In$_{4}$BSb$_{5}$ [R3m, #160] by SevenNet-0 (machine-learned potential) → shear modulus (VRH average) 8.85 GPa, Hill-averaged Young's modulus 24.56 GPa, C$_{11}$ 45.05 GPa, C$_{12}$ 31.12 GPa, C$_{13}$ 29.28 GPa, C$_{33}$ 57.63 GPa
GaAg$_{2}$Y$_{3}$ [P4/mmm, #123] by HSE (remark: without LO-TO splitting) → maximum zone-center phonon frequency (no LO-TO splitting) 157 cm^-1
L21 AlFeCo$_{2}$, uniaxial [001] strain of -2.4% by DFT-LDA → density of electronic states g(E) within roughly 0.2 eV on either side of the Fermi level 0.544 states/eV per atom, Fermi-surface average of v$_{F}$ 3.519 10⁵ m/s, DOS spin polarization near E$_{F}$ -19.08 %, highest spin moment of any atom 2.533 Bohr magnetons, elastic strain energy 3.801 meV per atom, σ (uniaxial, tension positive) -4.479 GPa; vs measured: CoFe0.5Al0.5 (Pm-3m): ordered moment 2.68 μB (film, 10 nm, for Fe, 300 K, XMCD sum rules)
Mg2GeSiAs4 [I-4], on the lattice of Mg2SnSiAs4 by GGA-PBEsol → min. optical phonon freq. at Γ (imag. as negative) 74.50 cm^-1
Pt$_{4}$VMnMo$_{2}$ [Cmmm, #65] by BLYP+SOC → net spin moment 0.29 Bohr magnetons per atom
RbTaSI4 [C2] by GGA-PBEsol → volume per atom 36.4 Å³/atom
Mg3HgS2Se2 [R3m], on the lattice of Cd3HgS2Se2 by GGA-PBEsol → min. optical phonon freq. at Γ (imag. as negative) 29.63 cm^-1
ditungsten nitride [P6$_{3}$/mmc, #194], +1.6% (0001) biaxial strain, out-of-plane dimension fixed by HSE (remark: without LO-TO splitting) → maximum zone-center phonon frequency (no LO-TO splitting) 571 cm^-1
ordered Zr$_{0.75}$Ti$_{0.25}$AgIn [P-43m, #215] by r²SCAN → volume per atom 22.2 Å³/atom
GaSCl [P2$_{1}$/m, #11], with the lattice vectors of AlSCl by rVV10 (remark: without LO-TO splitting) → maximum zone-center phonon frequency (no LO-TO splitting) 415 cm^-1
ordered Ge$_{0.375}$Sn$_{0.625}$ [R3m, #160] by mTASK → density of electronic states g(E) within roughly 0.2 eV on either side of the Fermi level 0.075 states/eV per atom
Si2Al [P4/mmm], on the lattice of Ga2Al by r²SCAN → average nearest-neighbor distance 2.624 angstrom, mean distance between the silicon site and the 9 closest atoms 2.807 angstrom